Calculated properties

formula; symmetry; case; observed; functional; remark; result
Cd4Ca4As3PCl4; #187; +1% biaxial strain in the (0001) plane, other dimensions held; -; DFT (PBE); -; "energy relative to the unstrained cell 1.550 meV/atom; mean in-plane stress, positive in tension 1.012 GPa"
PbAlS2F; P4/mmm; +4.5% shear strain between [001] and [100]; -; PBE+D3; -; calculated band gap 0.27 eV
BaMnPAs; #139; -; -; DFT (PBEsol); -; volume 22.1 Å³ per atom
orthorhombic BaTiO3; -; -2.4% biaxial strain in the (001) plane, other dimensions held; unstrained BaTiO3 (Amm2): highest zone-centre phonon 532 cm⁻¹ (Raman scattering); DFT (PBEsol); without LO-TO splitting; top optical phonon 533 cm⁻¹
CoAu2Cu; C2/m; -; -; DFT (PBE); -; net moment 0.44 μB per atom
ordered Cd2MnSe1.5Te1.5; #6; -3.6% biaxial strain in the (001) plane; -; PET-OMat-S+D3(BJ) (machine-learned potential); -; "energy relative to the unstrained cell 17.21 meV/atom; mean in-plane stress, positive in tension -2.533 GPa"
CdS; -; sheet; -; DFT (PBEsol); -; mean in-plane Young's modulus of the sheet 69.03 N/m
ordered W0.5Mo0.5Se1.5Te0.5; #156; -1.5% uniaxial strain along [11-20]; -; GLLB-SC; doubtful; mean electron mass 0.54 electron masses
ordered PbS0.5Se0.5; #38; -; PbS0.5Se0.5 (alloy, Fm-3m): band gap 0.33 eV (300 K); revTPSS; -; calculated band gap 0.82 eV
ZrGeSi2O8; #5; -3% biaxial strain in the (100) plane; -; PW91; -; mean electron mass 0.71 electron masses
Pt4VSi3; #6; -; -; WC; doubtful: it relaxed to a cell whose proportions differ from the given one's by over 8%; net moment 0.21 μB per atom
SnGeHf2O8; Cmm2; -; -; r2SCAN meta-GGA; -; hole mass (harmonic mean over directions) 1.833 m_e
NbW3S7Se; #6; -2% uniaxial strain along [100]; -; PBE+D3(BJ); -; calculated band gap 0.00 eV
TiNbO4; #29; -2.4% biaxial strain in the (100) plane; -; MACE-MPA-0 (machine-learned potential); -; volume 11.7 Å³ per atom
ordered Hf0.5Ti0.5Ge0.5Si1.5; #5; -1% uniaxial strain along [100]; -; DFT (PBEsol); -; "longest distance from Ge to its first shell of neighbours 3.315 Å; mean transverse strain 0.174 %"
RbGe2AsBr2; #187; -; -; PET-OMat-S (machine-learned potential); -; bulk modulus 30 GPa
YRe2SiC; #63; +1.5% uniaxial strain along [001], other dimensions held; -; DFT (PBEsol); -; "density of states within about 0.2 eV of the Fermi level 0.467 states/eV per atom; energy relative to the unstrained cell 3.263 meV/atom; uniaxial stress, positive in tension 5.056 GPa"
FeCl2; -; 2D sheet, on the lattice of FeBr2; -; r2SCAN meta-GGA; -; "density of states within about 0.2 eV of the Fermi level 1.042 states/eV per atom; spin polarisation near the Fermi level -100 %; largest spin moment on one atom 3.637 μB"
BaRu2Bi2; #139; -; -; MACE-MPA-0 (machine-learned potential); -; lowest optical phonon at the zone centre (negative if imaginary) 57.67 cm⁻¹
Ni3Sn2Sb2; C2/m; +3% uniaxial strain along [001]; -; DFT-LDA; -; "lattice constant a 11.98 Å; lattice constant b 3.932 Å; lattice constant c 5.324 Å; density 8.925 g/cm³; mean distance to the nearest neighbour 2.533 Å; shortest distance from Ni to its first shell of neighbours 2.485 Å"
GaAlSe3; #12; +1% biaxial strain in the (001) plane; -; PET-OMat-S (machine-learned potential); -; "energy relative to the unstrained cell 1.944 meV/atom; mean in-plane stress, positive in tension 1.302 GPa"
ordered In0.5Ga0.5P0.75As0.25; #160; -; -; r2SCAN meta-GGA; -; calculated smallest direct gap 0.617 eV
ZrO2; P42/nmc; +3% uniaxial strain along [110]; -; GLLB-SC; -; mean electron mass 0.96 electron masses
Al7Ga2P3As6; #8; -; -; HSE06@PBE; -; calculated smallest direct gap 2.515 eV